Computed values

We ran optB88-vdW on InZnAgSe3 (010) (space group Cm) (4.1 Å film) and found that its calculated energy band gap is 1.51 eV.
We ran HSE06 on CoTa2Si2 (100) (space group C2/m) (12.6 Å film) and found that its calculated energy band gap is 0.00 eV.
We ran HISS on YCaO2Cl (010) (space group C2/m) (7.9 Å film) and found that its calculated energy band gap is 5.53 eV.
We ran BEEF-vdW on W8V (space group I4/mmm) and found that its calculated energy band gap is 0.00 eV.
We ran HSE06 on ordered Ga0.6Al0.4As0.6Sb0.4 (010) (space group Cm) (8.3 Å film) and found that its calculated energy band gap is 1.44 eV.
When the (100) surface of Pb2CdSSe2 (space group Imm2) (10.3 Å film) is calculated with LDA, the calculated energy band gap is 0.00 eV.
When ordered In0.4Ga0.6P0.8As0.2 (100) (space group Imm2) (6.0 Å film) is calculated with HISS, the calculated energy band gap is 1.06 eV.
We ran HISS on MoTa5 (space group P4/mmm) and found that its calculated energy band gap is 0.00 eV.
We ran HISS on NiCoSi (001) (space group Pnma) (3.5 Å film) and found that its calculated energy band gap is 0.00 eV.
When PtTi2Ge2 (space group P4/mbm) is calculated with HSE12s, the calculated energy band gap is 0.00 eV.
When the (11-20) surface of LaLuO3 (space group P3m1) (5.6 Å film) is calculated with AM05, the calculated energy band gap is 2.99 eV. In the lab, LaLuO3 (Pnma) shows an optical gap of 5.6 eV (at an unstated temperature, on a single crystal).
When the (110) surface of Nb5Pt4Cu (space group P4/mmm) (7.9 Å film) is calculated with HSE06, the calculated energy band gap is 0.00 eV.
We ran PBEsol on Al2InNAs2 (space group Cm) and found that its calculated energy band gap is 0.00 eV.
We ran r2SCAN on Sr2WO5 (space group C2) and found that its calculated energy band gap is 4.04 eV. When Sr2WO5 (Pna21) is measured, the band gap is 4.0 eV (powder, UV-vis diffuse reflectance).
When a slab model of the (110) surface of YSi2 (about 8 Å thick, with Sc for the outermost Y) is calculated with rev-vdW-DF2, the calculated energy band gap is 0.00 eV.
We ran TASK on Ag2MgSiTe4 (100) (space group I-42m) (15.7 Å film) and found that its calculated energy band gap is 1.07 eV.